First-principles data

CdBaLi2As2 [P3m1] by HSE => computed electronic band gap 0.96 eV
strontium bromide [Pbcn] by HSE => computed electronic band gap 5.77 eV
TiHfSe4 [P2/m] by HSE06+D3 => computed electronic band gap 0.20 eV
PdCdF6 [R-3] by HSE => computed electronic band gap 4.13 eV
Sr(OH)2·H2O [Pc] by HSE => computed electronic band gap 6.63 eV
CrInS2 [R3m] by r2SCAN+rVV10 => computed electronic band gap 0.00 eV
TaCsTe3 [P63mc] by HSE => computed electronic band gap 0.00 eV
scandium niobate [I41md] by HSE => computed electronic band gap 4.18 eV; vs expt.: ScNbO4 (monoclinic wolframite-type, P2/c): band gap 4.8 eV (powder, UV-vis diffuse reflectance)
BiPbO2F [P-1] by HSE => computed electronic band gap 3.16 eV
CuYLi2As2 [P3m1] by HSE => computed electronic band gap 0.41 eV
Mn2TlNaO8 [I-4] by HSE => computed electronic band gap 1.81 eV
Na2AuAs [P3121] by HSE => computed electronic band gap 1.59 eV